At the PBE+D3 level, Ca2ZnBi2 (Ibam) shows an E_f of -0.65 eV per atom.
According to DFT-r2SCAN, HfZr2SiO8 (Pm) has an E_f of -3.38 eV per atom.
According to DFT-PBE, AgZr2 (Cmcm) has an E_f of 0.01 eV per atom.
According to LAK, BaSrGe2S6 (P-6m2) (remark: doubtful: it includes the strain energy of another functional's geometry) has an E_f of -1.01 eV per atom.
At the PET-OMAD-S (machine-learned potential) level, NbWGeSi3 (Amm2) shows an E_f of -0.42 eV per atom.
At the DFT-r2SCAN level, B3Al4NAs6 (R3m) shows an E_f of -0.22 eV per atom.
According to DFT-PBEsol, Sc2BiAlO6 (R3) has an E_f of -2.82 eV per atom.
According to PET-OMat-S (machine-learned potential), CoZnSn8 (C222) has an E_f of -0.01 eV per atom.
At the LAK level, MnPtNi6 (P4/mmm) (remark: doubtful: it includes the strain energy of another functional's geometry) shows an E_f of -0.10 eV per atom.
At the DFT-r2SCAN level, WTeMo2O12 (Imm2) (remark: doubtful: it includes the strain energy of another functional's geometry) shows an E_f of -1.81 eV per atom.
At the SevenNet-0 (machine-learned potential) level, paraelectric lithium tantalate shows an E_f of -2.73 eV per atom. As measured, LiTaO3 (rhombohedral, R3c) has a formation enthalpy of -1416 kJ/mol (powder, 298 K, oxide melt solution calorimetry with thermochemical cycle).
According to PBE+D3(BJ), Hg2AuBi (F-43m) (remark: doubtful: it includes the strain energy of another functional's geometry) has an E_f of 0.16 eV per atom.